Simulation summary

SiTi in Fm3̄m, No. 225, under biaxial strain of -0.5% in the (001) plane / PBE / density of states at the Fermi level 0.277 states/eV per atom / mean magnitude of the group velocity on the Fermi surface 3.179 10⁵ m/s / strain energy 1.066 meV/atom / avg. in-plane stress (+ = tension) -1.473 GPa
alpha-MoSi₂ in I4/mmm, No. 139 / PBE+D2 / density of states at the Fermi level 0.081 states/eV per atom / energy difference ΔE with respect to the P6222 phase -30.44 meV/atom
Mo₂GeC in P3m1, No. 156 / LDA (remark: doubtful) / density of states at the Fermi level 0.337 states/eV per atom
IrPd3 in P-6m2, on the lattice of IrRh3 / PBE / density of states at the Fermi level 1.639 states/eV per atom
TiHfGe₂ in P6̄m2, No. 187 / PBEsol / density of states at the Fermi level 0.763 states/eV per atom / mean magnitude of the group velocity on the Fermi surface 4.079 10⁵ m/s / Voigt–Reuss–Hill shear modulus 59.94 GPa / VRH Young's modulus 155.3 GPa / Poisson's ratio (Hill) 0.295 / isotropic aggregate V_P 4.794 km s⁻¹
Mn2FeCo in P4/mmm / optB88-vdW / density of states at the Fermi level 0.830 states/eV per atom / mean magnitude of the group velocity on the Fermi surface 2.544 10⁵ m/s / spin polarization near E_F 82.58 % / maximum spin magnetic moment on a single atom 2.446 μ_B
La2TiAlS6 in P4/mmm / PBE / density of states at the Fermi level 0.476 states/eV per atom
CoNiSi in F-43m, on the lattice of PtNiSi / PW91 / density of states at the Fermi level 1.992 states/eV per atom / mean magnitude of the group velocity on the Fermi surface 1.487 10⁵ m/s / spin polarization near E_F -73.06 % / maximum spin magnetic moment on a single atom 1.405 μ_B
Ti in Fm-3m / rSCAN / density of states at the Fermi level 1.552 states/eV per atom / mean magnitude of the group velocity on the Fermi surface 3.608 10⁵ m/s
delta-TaN in Fm-3m / PW91 (remark: doubtful) / density of states at the Fermi level 0.368 states/eV per atom
InAl₇ in R3̄m, No. 166 / r2SCAN / density of states at the Fermi level 0.380 states/eV per atom
Zn₂HgSn in Cm, No. 8 / PBEsol / density of states at the Fermi level 0.328 states/eV per atom
anti-CdI2-type Ag₂O, uniaxial strain ∥ [112̄0]: -2% / PBE+D4 / density of states at the Fermi level 0.689 states/eV per atom / mean magnitude of the group velocity on the Fermi surface 3.606 10⁵ m/s / strain energy 1.000 meV/atom / uniaxial stress (tension positive) -1.135 GPa
Fe4Ni in C2/m / r2SCAN / density of states at the Fermi level 0.910 states/eV per atom / spin polarization near E_F -70.63 % / maximum spin magnetic moment on a single atom 2.878 μ_B
Co in Fm3̄m, No. 225 / vdW-DF / density of states at the Fermi level 1.287 states/eV per atom / mean magnitude of the group velocity on the Fermi surface 3.608 10⁵ m/s / spin polarization near E_F -75.57 % / Voigt–Reuss–Hill shear modulus 79.99 GPa / VRH Young's modulus 209.0 GPa / c11 237.6 GPa; vs measured: Young's modulus 199.7 GPa (β (fcc), 298 K), C11 225 GPa (298 K); Co (P63/mmc): shear modulus 76.8 GPa (single crystal, Voigt-Reuss average of measured single-crystal constants)
Cs₂HgBiF₆ in Fm3̄m, No. 225, P = 4 GPa / PBEsol / density of states at the Fermi level 0.324 states/eV per atom
Ni2SiAs in Pmn21, on the lattice of Ni2GaAs / PBEsol (remark: doubtful) / density of states at the Fermi level 0.467 states/eV per atom
PtRu2GaAl2 in Cmmm / PBE+SOC / density of states at the Fermi level 0.220 states/eV per atom
BaCaTiNbO₆ in P4mm, No. 99, P = 10 GPa / PBEsol / density of states at the Fermi level 0.193 states/eV per atom
rock salt AlP / WC / density of states at the Fermi level 0.345 states/eV per atom / mean magnitude of the group velocity on the Fermi surface 6.473 10⁵ m/s / Voigt–Reuss–Hill shear modulus 49.81 GPa / VRH Young's modulus 129.5 GPa / total energy per atom referenced to the wurtzite (B4) structure 219.7 meV/atom / Poisson's ratio (Hill) 0.300
In₂ScTiO₆ in I4/m, No. 87 / r2SCAN (remark: doubtful: a missing or small moment may come from starting with too little spin, or none) / density of states at the Fermi level 0.234 states/eV per atom
MnBN₂ in P6̄m2, No. 187 / rVV10 / density of states at the Fermi level 0.175 states/eV per atom / mean magnitude of the group velocity on the Fermi surface 0.797 10⁵ m/s
ZrTiSe₄, 2D form / PBE+SOC / density of states at the Fermi level 0.103 states/eV per atom
Ti₂S₃O in Amm2, No. 38, uniaxial strain ∥ [010]: -0.8% / LDA / density of states at the Fermi level 0.071 states/eV per atom / uniaxial stress (tension positive) -1.771 GPa